Computed values

MnCo3 (P4/mmm), +2% biaxial strain in the (001) plane
functional: r2SCAN+rVV10
calculated VBM–CBM gap: 0.00 eV

GeTe, 2D sheet, +1.5% biaxial strain in its plane
functional: DFT-PBEsol
m_h* (harmonic average over directions): 0.114 m₀
strain energy: 3.921 meV atom⁻¹
avg. in-plane σ_2D (tension > 0): 0.928 N/m

Mo
functional: PW91+SOC
electronic density of states near the Fermi level (within about 0.2 eV): 0.625 states/eV per atom
mean Fermi velocity ⟨v_F⟩: 7.864 10⁵ m/s

Ga2CrSc (P4/mmm)
functional: MACE-MPA-0 (machine-learned potential)
remark: not the ground state
formation energy from the elements: -0.22 eV per atom

MgKP (P4/nmm)
functional: DFT (r2SCAN)
D_calc: 2.101 g/cc
mean nearest-neighbour distance: 2.885 angstrom
length of lattice vector a: 4.442 angstrom
c lattice constant: 7.562 angstrom
P-site bond length averaged over the 4 nearest neighbours: 2.623 angstrom
measured: a = 4.446, c = 7.544 Å

MnFe2Ni9 (P-3m1), +4.5% biaxial strain in the (0001) plane
functional: PET-OMat-S (machine-learned potential)
strain energy: 48.48 meV atom⁻¹
mean in-plane stress (negative in compression): 14.06 GPa

ZnAu3Mg2 (R-3m)
functional: DFT-PBE
electronic density of states near the Fermi level (within about 0.2 eV): 0.354 states/eV per atom

MoTiCN (P3m1), -0.5% uniaxial strain along [0001]
functional: DFT-PBE
avg. transverse strain ε_T: 0.192 %

Co2IrTa (P4/mmm), +2.25% shear strain between [110] and [001]
functional: DFT-PBE
mean nearest-neighbour distance: 2.622 angstrom
minimum first-shell distance around Ta: 2.622 angstrom
first-shell Ta bond distance (max.): 2.664 angstrom

AlB2-type MgB2 (P6/mmm)
functional: MACE-MPA-0 (machine-learned potential)
C44: 69.98 GPa
ν_VRH: 0.215
longitudinal acoustic velocity (polycrystalline average): 10.76 km s⁻¹
transverse sound velocity v_t of the polycrystalline aggregate: 6.487 km s⁻¹
elastic Debye temperature θ_D: 1010 K
measured: Poisson's ratio = 0.183 (ceramic, resonant ultrasound spectroscopy), Debye temperature = 920 K (calorimetric, effective value from 300 K specific heat)

NbTiSi2 (Cmmm), +1.2% biaxial strain in the (001) plane
functional: LAK
electronic density of states near the Fermi level (within about 0.2 eV): 0.441 states/eV per atom
strain energy: 2.720 meV atom⁻¹
mean in-plane stress (negative in compression): 2.388 GPa

monoclinic BiBaO3 (C2/m)
functional: vdW-DF2
mean atomic volume: 18.6 A^3/atom
measured: volume = 16.42 Å³/atom (diffraction)

MoTiBa2O6 (Fm-3m)
functional: DFT (LDA)
remark: doubtful: it includes the strain energy of another functional's geometry
formation energy from the elements: -3.15 eV per atom

CaLaRu2O6 (Fm-3m), on the lattice of BaLaRu2O6
functional: DFT-PBEsol
electronic density of states near the Fermi level (within about 0.2 eV): 0.530 states/eV per atom
spin polarization around the Fermi energy: -41.38 %
max. atomic spin moment m_s: 0.944 Bohr magnetons

ordered Ga0.5In0.5N (R-3m)
functional: MACE-MPA-0 (machine-learned potential)
lowest q = 0 optical phonon frequency ν_opt (minus sign if imaginary): 101.4 1/cm

monoclinic Li2CO3, -2.25% biaxial strain in the (100) plane
functional: DFT-PBE
first-shell Li bond distance (max.): 2.019 angstrom
lattice strain perpendicular to the (100) planes: 1.548 %

ordered Hg0.5Zn0.5S (R3m), +3% biaxial strain in the (0001) plane, other dimensions held
functional: PET-OMat-S (machine-learned potential)
remark: without LO-TO splitting
top zone-centre optical mode: 287 1/cm

Nb2Zr2HfN5 (R3m), at 4 GPa
functional: DFT-PBE
electronic density of states near the Fermi level (within about 0.2 eV): 0.356 states/eV per atom

In4Ga3ScN8 (Pm), on the lattice of In4Ga3AlN8
functional: DFT-PBE
mean nearest-neighbour distance: 2.012 angstrom
Sc-site bond length averaged over the 4 nearest neighbours: 2.069 angstrom

CuPt-ordered Ga0.5Al0.5As, +3.6% uniaxial strain along [0001]
functional: DFT-PBEsol
length of lattice vector a: 3.996 angstrom
c lattice constant: 20.40 angstrom
D_calc: 4.354 g/cc
mean nearest-neighbour distance: 2.470 angstrom
minimum first-shell distance around Ga: 2.473 angstrom
first-shell Ga bond distance (max.): 2.517 angstrom

Al4AuMn (I422), +1.5% uniaxial strain along [001]
functional: DFT-PBE
remark: doubtful
strain energy: 1.235 meV atom⁻¹

Ru2TaTi (Fm-3m)
functional: DFT-PBEsol
lowest q = 0 optical phonon frequency ν_opt (minus sign if imaginary): 167.4 1/cm

SnCuO3 (C2/m)
functional: DFT-PBEsol
formation energy from the elements: -1.13 eV per atom

ordered GaTe0.125Se0.875 (P3m1)
functional: optB88-vdW
remark: doubtful: it includes the strain energy of another functional's geometry
formation energy from the elements: -0.54 eV per atom